r2SCAN predicts that W3NbSi8 (P4/mmm) has a ρ(300 K) of 20 μΩ·cm.
r2SCAN gives intermetallic Hf2WAg (P4/mmm) a ρ(300 K) of 22 μΩ·cm.
PBEsol predicts that intermetallic VTaNb (I4mm) has a ρ(300 K) of 27 μΩ·cm.
r2SCAN predicts that silver gallium ditelluride (AgGaTe2) (R-3m) (remark: doubtful) has a ρ(300 K) of 77 μΩ·cm.
r2SCAN gives NbVB2 (Pmc21) a ρ(300 K) of 15 μΩ·cm.
PBEsol gives Heusler ScPd2Sn (Fm-3m) a ρ(300 K) of 52 μΩ·cm. As measured, ScPd2Sn (Fm-3m) has a resistivity of 86.38 μΩ cm (polycrystal, 300 K, ac van der Pauw four-probe).
PBEsol predicts that Cu7Al (Fm-3m) has a ρ(300 K) of 3 μΩ·cm.
r2SCAN gives magnesium platinum palladium antimonide (MgPt4PdSb) (P4/mmm) a ρ(300 K) of 10 μΩ·cm.
PBEsol gives WC-type osmium monoboride a ρ(300 K) of 8 μΩ·cm.
PBEsol predicts that intermetallic Ni2GaAl (P63/mmc) has a ρ(300 K) of 7 μΩ·cm.
r2SCAN predicts that intermetallic V5Sn (Cmmm) has a ρ(300 K) of 76 μΩ·cm.
PBEsol predicts that intermetallic ZnZr3 (P63/mmc) (on the lattice of MgZr3) (remark: doubtful) has a ρ(300 K) of 152 μΩ·cm.
PBEsol gives intermetallic BaSrCu2Ga2 (P-3m1) a ρ(300 K) of 38 μΩ·cm.
PBEsol predicts that intermetallic VMo (Pm-3m) has a ρ(300 K) of 5 μΩ·cm.
PBEsol predicts that hafnium gallium nitride (Hf2GaN) (P63/mmc) has a ρ(300 K) of 21 μΩ·cm.
PBEsol gives intermetallic PdInSn (P63mc) a ρ(300 K) of 14 μΩ·cm.
r2SCAN gives MgPt2In (Cmcm) a ρ(300 K) of 6 μΩ·cm.
PBEsol predicts that LaScP2 (P4/mmm) (remark: doubtful) has a ρ(300 K) of 95 μΩ·cm.
PBEsol gives intermetallic ScTiW4 (F-43m) a ρ(300 K) of 16 μΩ·cm.
r2SCAN predicts that LuPd2Sn (Fm-3m) (+0.75% shear strain between [001] and [110]) has a ρ(300 K) of 42 μΩ·cm. Experiment gives unstrained LuPd2Sn (Fm-3m) a resistivity of 64.4 μΩ cm (polycrystal, 300 K, ac van der Pauw four-probe).
r2SCAN predicts that TiNi2Cu (I-4m2) has a ρ(300 K) of 10 μΩ·cm.
PBEsol predicts that intermetallic Zr3Mo2 (R-3m) (on the lattice of Ti3Mo2) has a ρ(300 K) of 26 μΩ·cm.
r2SCAN gives Sc6Sn2N (Fm-3m) a ρ(300 K) of 68 μΩ·cm.
PBEsol predicts that tantalum molybdenum nitride (TaMoN) (P4/nmm) has a ρ(300 K) of 11 μΩ·cm.